When AlInPAs (No. 160) (under biaxial strain of +3% in the (0001) plane) is calculated with WC, the theoretical band gap E_g is 0.76 eV.
We ran PET-OMat-S (machine-learned potential) on Sn₆STe₅ (No. 164) (under biaxial strain of -4.5% in the (101̄0) plane) and found that its E_strained − E_unstrained is 21.55 meV atom⁻¹ and its mean in-plane stress (negative in compression) is -2.527 GPa.
We ran HSE06+D3 on TiP₂O₆F₂ (No. 164) (under biaxial strain of +1.5% in the (0001) plane) and found that its theoretical band gap E_g is 3.99 eV.
In experiments on GaLaO3 (Pnma), the band gap is 4.4 eV. We ran PBEsol on rhombohedral GaLaO₃ (No. 167) and found that its theoretical band gap E_g is 3.70 eV.
When Pt3S2Se2Te2 (P3m1) is calculated with LDA (remark: doubtful: it relaxed to a cell whose proportions differ from the given one's by over 8%), the atomic volume is 19.8 Å³/atom.
When GePb₂Si₂C₄Sn (No. 1) (+1% strain along [001], no Poisson relaxation) is calculated with DD-PBE0, the theoretical band gap E_g is 0.89 eV.
We ran BEEF-vdW on Mg₃STe₂ (No. 44) and found that its bulk modulus K is 39 GPa.
We ran PET-OMAD-S (machine-learned potential) on Zn₂CaAs₂ (No. 164) and found that its polycrystalline shear modulus in the Voigt-Reuss-Hill approximation is 35.38 GPa, its Young's modulus E in the Hill approximation is 89.27 GPa, its elastic tensor component C11 is 128.9 GPa, its elastic tensor component C12 is 37.98 GPa, its elastic tensor component C13 is 33.17 GPa and its elastic tensor component C33 is 100.2 GPa.
We ran PBEsol on V₂SbS (No. 160) and found that its lowest q = 0 optical phonon frequency ν_opt (minus sign if imaginary) is 124.0 1/cm.
We ran LDA on CrCuSe₂ (No. 160) (at p = 15 GPa) and found that its mean density of states in a window of roughly ±0.2 eV centred on E_F is 0.359 states/eV per atom, its average Fermi velocity is 2.417 10⁵ m/s, its spin polarization near the Fermi level is 20.23 % and its maximum atom-resolved spin moment is 2.525 Bohr magnetons.
When LiCsGeF₆ (No. 149) (under biaxial strain of -3% in the (0001) plane) is calculated with r2SCAN (remark: without LO-TO splitting), the highest optical phonon frequency at Γ is 622 1/cm.
When Ca2BiSb2 (Immm) is calculated with HSE06 (remark: without LO-TO splitting), the highest optical phonon frequency at Γ is 183 1/cm.